* orthorhombic HoNaGe2Te4 (Pbam): hybrid DFT (HSE06) (remark: 4f levels left out) calculated least direct gap 1.17 eV, calculated band gap with spin-orbit coupling 1.14 eV
* triclinic CeSr23PoTe7O48 (P-1): r²SCANh formation energy -2.5 eV per atom
* monoclinic Zr3PS4 (C2/m): DFT (r2SCAN) calculated band gap 0.0 eV
* monoclinic Ga2Se5 (C2/m): the study of doping limits (r²SCAN+rVV10, against HSE06's band edges) n-type doping limit below the conduction-band bottom 0.80 eV, p-type doping limit above the valence-band top 0.32 eV, higher doping limit 0.80 eV
* orthorhombic RuZrB (Pmma), (311) surface plane: DFT (r2SCAN) surface energy 2.6 J/m²
* tetragonal BiAg2O4 (I4_1/a): DFT (r2SCAN) density 8.72 g/cm³, cohesive energy 3.32 eV/atom, states at Fermi level 0.54 per eV per atom
* orthorhombic SnGa2BeAs4 (Pmn2_1), interstitial hydrogen atom: DFT (r2SCAN) binding energy of one added H atom -1.57 eV, volume that one added H atom takes up 6.6 Å³, change of the cell's net moment with one H atom added 1 μB
* orthorhombic GaCl2 (gallium dichloride) (Pnna): r²SCAN+rVV10 volume 26 Å³ per atom [experiment: volume 27.92 Å³/atom (diffraction)]